| Crystal | Symmetry | Method | Remark | Result | observed |
|---|---|---|---|---|---|
| Sn2GeSi | P3m1 | MACE-MPA-0 (machine-learned potential) | - | G_VRH 18.01 GPa; isotropic Young's modulus in the Voigt–Reuss–Hill (VRH) scheme 48.28 GPa; elastic stiffness constant C11 73.41 GPa; elastic stiffness constant C12 39.71 GPa; elastic stiffness constant C13 33.56 GPa; elastic stiffness constant C33 94.70 GPa | - |
| HfTaC2 | Cm, monoclinic | PET-OMat-S (machine-learned potential) | - | G_VRH 189.8 GPa; isotropic Young's modulus in the Voigt–Reuss–Hill (VRH) scheme 461.2 GPa; Poisson's ratio (Hill) 0.215 | HfTaC2 (alloy, Fm-3m): Young's modulus 523.8 GPa |
| ordered PbSe0.5S0.5 | P4/mmm, tetragonal | PET-OMAD-S (machine-learned potential) | - | G_VRH 23.62 GPa; isotropic Young's modulus in the Voigt–Reuss–Hill (VRH) scheme 61.23 GPa; mixing enthalpy with respect to Fm-3m PbSe and Fm-3m PbS 11.08 meV per atom; Poisson's ratio (Hill) 0.296; vL (polycrystal) 3.183 km/s; speed of sound (shear waves, polycrystal) 1.713 km/s | - |
| TiCo | P4/mmm | DFT-PBEsol | doubtful | G_VRH 53.54 GPa; isotropic Young's modulus in the Voigt–Reuss–Hill (VRH) scheme 146.2 GPa; Poisson's ratio (Hill) 0.365; vL (polycrystal) 5.994 km/s; speed of sound (shear waves, polycrystal) 2.762 km/s; elastic Debye temperature θD 397.8 K | TiCo (Pm-3m): shear modulus 54 GPa, Young's modulus 143 GPa, Debye temperature 400 K (from elastic constants, quoted from Siethoff) |
| ordered Ge0.5Sn0.5O | Cm, monoclinic | DFT-PBEsol | - | G_VRH 28.05 GPa; isotropic Young's modulus in the Voigt–Reuss–Hill (VRH) scheme 70.64 GPa | - |
| MoAu5 | P-3m1, trigonal | EAM (force field) | - | G_VRH 25.37 GPa; isotropic Young's modulus in the Voigt–Reuss–Hill (VRH) scheme 72.16 GPa; maximum zone-centre phonon frequency ω_max of the modelled cell 158.4 1/cm; Poisson's ratio (Hill) 0.422; vL (polycrystal) 3.304 km/s; speed of sound (shear waves, polycrystal) 1.211 km/s | - |
| SrBiSbO6 | P312 | MACE-MPA-0 (machine-learned potential) | - | G_VRH 38.52 GPa; isotropic Young's modulus in the Voigt–Reuss–Hill (VRH) scheme 99.12 GPa; maximum zone-centre phonon frequency ω_max of the modelled cell 600.9 1/cm; mixing enthalpy with respect to P-31m SrBi2O6 and P-31m SrSb2O6 7.603 meV per atom; Poisson's ratio (Hill) 0.286; vL (polycrystal) 4.645 km/s | - |
| Sn4Ge8SeS3Te8 | P3m1, trigonal | PET-MAD-S 1.6 (machine-learned potential) | - | G_VRH 20.16 GPa; isotropic Young's modulus in the Voigt–Reuss–Hill (VRH) scheme 48.96 GPa; elastic stiffness constant C11 76.00 GPa; elastic stiffness constant C12 17.94 GPa; elastic stiffness constant C13 20.59 GPa; elastic stiffness constant C33 25.00 GPa | - |
| Zn6Te5Se | P-4m2, tetragonal | PET-OMAD-S (machine-learned potential) | - | G_VRH 23.45 GPa; isotropic Young's modulus in the Voigt–Reuss–Hill (VRH) scheme 60.86 GPa; elastic stiffness constant C11 87.89 GPa; elastic stiffness constant C12 22.20 GPa; elastic stiffness constant C13 40.28 GPa; elastic stiffness constant C33 69.98 GPa | - |
| ordered Cd0.8Hg0.2Te0.4Se0.6 | Cm, monoclinic | PET-OMat-S+D3(BJ) (machine-learned potential) | - | G_VRH 12.47 GPa; isotropic Young's modulus in the Voigt–Reuss–Hill (VRH) scheme 34.22 GPa; maximum zone-centre phonon frequency ω_max of the modelled cell 187.8 1/cm; mixing enthalpy with respect to Imm2 Cd4HgTe5 and Imm2 Cd4HgSe5 10.57 meV per atom; Poisson's ratio (Hill) 0.372; vL (polycrystal) 3.169 km/s | - |
| Th3Sc | Pm-3m, cubic | DFT-r2SCAN | - | G_VRH 31.17 GPa; isotropic Young's modulus in the Voigt–Reuss–Hill (VRH) scheme 78.11 GPa; Poisson's ratio (Hill) 0.253; vL (polycrystal) 3.067 km/s; speed of sound (shear waves, polycrystal) 1.764 km/s; elastic Debye temperature θD 186.2 K | - |
| BaSrZrPbO6 | P42/mmc, tetragonal | MACE-MPA-0 (machine-learned potential) | - | G_VRH 68.42 GPa; isotropic Young's modulus in the Voigt–Reuss–Hill (VRH) scheme 174.2 GPa; elastic stiffness constant C11 217.5 GPa; elastic stiffness constant C12 97.60 GPa; elastic stiffness constant C13 69.27 GPa; elastic stiffness constant C33 245.2 GPa | - |
| ScAlBr6 | R-3, rhombohedral | PET-OMat-S (machine-learned potential) | - | G_VRH 20.09 GPa; isotropic Young's modulus in the Voigt–Reuss–Hill (VRH) scheme 47.00 GPa; elastic stiffness constant C11 43.18 GPa; elastic stiffness constant C12 4.02 GPa; elastic stiffness constant C13 16.58 GPa; elastic stiffness constant C33 61.91 GPa | - |
| ordered InTe0.25Se0.25S0.5 | Cm, monoclinic | PET-OMAD-S+D3(BJ) (machine-learned potential) | - | G_VRH 15.65 GPa; isotropic Young's modulus in the Voigt–Reuss–Hill (VRH) scheme 40.25 GPa; Poisson's ratio (Hill) 0.286 | - |
| SnGeSeTe | R3m | PET-OMAD-S (machine-learned potential) | - | G_VRH 24.05 GPa; isotropic Young's modulus in the Voigt–Reuss–Hill (VRH) scheme 60.06 GPa; elastic stiffness constant C11 80.19 GPa; elastic stiffness constant C12 23.23 GPa; elastic stiffness constant C13 26.85 GPa; elastic stiffness constant C33 50.84 GPa | - |
| Sn3Ge4SiC2 | Cm | MACE-MPA-0 (machine-learned potential) | - | G_VRH 28.48 GPa; isotropic Young's modulus in the Voigt–Reuss–Hill (VRH) scheme 75.51 GPa; maximum zone-centre phonon frequency ω_max of the modelled cell 471.4 1/cm; mixing enthalpy with respect to Cm Sn3Ge4Si3 and Cm Sn3Ge4C3 24.25 meV per atom; Poisson's ratio (Hill) 0.326; empirical-model Hv 4.300 GPa | - |
| ordered HfS0.5Se1.5 | P-3m1, trigonal | PET-OMat-S+D3(BJ) (machine-learned potential) | - | G_VRH 27.45 GPa; isotropic Young's modulus in the Voigt–Reuss–Hill (VRH) scheme 66.29 GPa; elastic stiffness constant C11 121.7 GPa; elastic stiffness constant C12 26.64 GPa; elastic stiffness constant C13 9.38 GPa; elastic stiffness constant C33 46.99 GPa | - |
| ordered Ba0.5Sr0.25Ca0.25TiO3 | I4/mmm, tetragonal | rigid-ion Morse (force field) | - | G_VRH 90.34 GPa; isotropic Young's modulus in the Voigt–Reuss–Hill (VRH) scheme 229.6 GPa; maximum zone-centre phonon frequency ω_max of the modelled cell 831.4 1/cm; Poisson's ratio (Hill) 0.271; vL (polycrystal) 7.353 km/s; speed of sound (shear waves, polycrystal) 4.124 km/s | - |
| ordered YSc0.5Al2.5N4 | P1, triclinic | MACE-MPA-0 (machine-learned potential) | - | G_VRH 66.96 GPa; isotropic Young's modulus in the Voigt–Reuss–Hill (VRH) scheme 157.6 GPa; maximum zone-centre phonon frequency ω_max of the modelled cell 689.3 1/cm; mixing enthalpy with respect to C2/m YSc3N4 and C2/m YAl3N4 29.15 meV per atom; Poisson's ratio (Hill) 0.177; vL (polycrystal) 6.367 km/s | - |
| Sr2HfTiO6 | P4mm | SevenNet-l3i5 (machine-learned potential) | - | G_VRH 79.50 GPa; isotropic Young's modulus in the Voigt–Reuss–Hill (VRH) scheme 200.4 GPa; elastic stiffness constant C11 277.4 GPa; elastic stiffness constant C12 103.1 GPa; elastic stiffness constant C13 81.02 GPa; elastic stiffness constant C33 194.7 GPa | - |
| rock-salt YN | Fm-3m | WC | - | G_VRH 127.2 GPa; isotropic Young's modulus in the Voigt–Reuss–Hill (VRH) scheme 305.8 GPa; elastic stiffness constant C11 345.4 GPa; elastic stiffness constant C12 84.00 GPa; elastic stiffness constant C44 125.0 GPa; Poisson's ratio (Hill) 0.202 | - |
| ordered Ge0.5Sn0.25Si0.25O2 | P1, triclinic | MACE-MPA-0 (machine-learned potential) | - | G_VRH 19.09 GPa; isotropic Young's modulus in the Voigt–Reuss–Hill (VRH) scheme 46.14 GPa; maximum zone-centre phonon frequency ω_max of the modelled cell 969.3 1/cm; Poisson's ratio (Hill) 0.208; vL (polycrystal) 4.016 km/s; speed of sound (shear waves, polycrystal) 2.438 km/s | - |
| ordered GaP0.5As0.5 | Pmn21, orthorhombic | DFT-r2SCAN | - | G_VRH 51.99 GPa; isotropic Young's modulus in the Voigt–Reuss–Hill (VRH) scheme 128.1 GPa; Poisson's ratio (Hill) 0.232; empirical-model Hv 7.851 GPa; vL (polycrystal) 5.601 km/s; speed of sound (shear waves, polycrystal) 3.309 km/s | - |
| Ni2AuSn | Cmcm, orthorhombic | PET-OMat-S (machine-learned potential) | - | G_VRH 32.93 GPa; isotropic Young's modulus in the Voigt–Reuss–Hill (VRH) scheme 91.78 GPa; Poisson's ratio (Hill) 0.394; vL (polycrystal) 3.938 km/s; speed of sound (shear waves, polycrystal) 1.649 km/s; elastic Debye temperature θD 225.9 K | - |
| PbCdTe2 | R-3m | DFT-PBEsol | - | G_VRH 18.90 GPa; isotropic Young's modulus in the Voigt–Reuss–Hill (VRH) scheme 50.40 GPa; elastic stiffness constant C11 73.76 GPa; elastic stiffness constant C12 38.88 GPa; elastic stiffness constant C13 39.60 GPa; elastic stiffness constant C33 69.69 GPa | - |
| Na2SbPN4 | I-4, tetragonal | PET-MAD-S 1.6 (machine-learned potential) | - | G_VRH 52.75 GPa; isotropic Young's modulus in the Voigt–Reuss–Hill (VRH) scheme 132.4 GPa; maximum zone-centre phonon frequency ω_max of the modelled cell 919.6 1/cm; mixing enthalpy with respect to I-42d NaPN2 and I-42d NaSbN2 20.68 meV per atom; Poisson's ratio (Hill) 0.255; vL (polycrystal) 6.288 km/s | - |
| FeTi2S2Se2 | C2/m, monoclinic | PET-OMat-S (machine-learned potential) | - | G_VRH 53.02 GPa; isotropic Young's modulus in the Voigt–Reuss–Hill (VRH) scheme 132.3 GPa; Poisson's ratio (Hill) 0.248; vL (polycrystal) 5.551 km/s; speed of sound (shear waves, polycrystal) 3.215 km/s; elastic Debye temperature θD 410.9 K | - |
| ordered In0.375Ga0.375Al0.25Sb | Cm, monoclinic | PET-MAD-S 1.6 (machine-learned potential) | - | G_VRH 23.88 GPa; isotropic Young's modulus in the Voigt–Reuss–Hill (VRH) scheme 60.99 GPa; maximum zone-centre phonon frequency ω_max of the modelled cell 306.8 1/cm; mixing enthalpy with respect to Amm2 Ga3AlSb4 and Amm2 In3AlSb4 11.97 meV per atom; Poisson's ratio (Hill) 0.277; empirical-model Hv 3.605 GPa | - |
| Ag2Cu2Al | R3m, rhombohedral | MACE-MPA-0 (machine-learned potential) | - | G_VRH 31.41 GPa; isotropic Young's modulus in the Voigt–Reuss–Hill (VRH) scheme 84.98 GPa; elastic stiffness constant C11 144.6 GPa; elastic stiffness constant C12 76.31 GPa; elastic stiffness constant C13 64.78 GPa; elastic stiffness constant C33 163.3 GPa | - |
| VPd3Ni2Ge3 | Amm2, orthorhombic | SevenNet-l3i5 (machine-learned potential) | doubtful: it relaxed to a cell whose proportions differ from the given one's by over 8% | G_VRH 36.31 GPa; isotropic Young's modulus in the Voigt–Reuss–Hill (VRH) scheme 101.6 GPa; maximum zone-centre phonon frequency ω_max of the modelled cell 279.7 1/cm; Poisson's ratio (Hill) 0.399; vL (polycrystal) 4.857 km/s; speed of sound (shear waves, polycrystal) 1.992 km/s | - |
| Sr2TeSe | P4/mmm | DFT-PBEsol | - | G_VRH 24.80 GPa; isotropic Young's modulus in the Voigt–Reuss–Hill (VRH) scheme 61.55 GPa; maximum zone-centre phonon frequency ω_max of the modelled cell 154.3 1/cm; mixing enthalpy with respect to Fm-3m SrTe and Fm-3m SrSe 39.85 meV per atom; Poisson's ratio (Hill) 0.241; vL (polycrystal) 3.899 km/s | - |
| InAl4GaN6 | Pm | PET-MAD-S 1.6 (machine-learned potential) | - | G_VRH 110.8 GPa; isotropic Young's modulus in the Voigt–Reuss–Hill (VRH) scheme 278.8 GPa; maximum zone-centre phonon frequency ω_max of the modelled cell 801.1 1/cm; mixing enthalpy with respect to Pm InGa5N6 and Pm InAl5N6 -2.195 meV per atom; Poisson's ratio (Hill) 0.258; empirical-model Hv 16.74 GPa | - |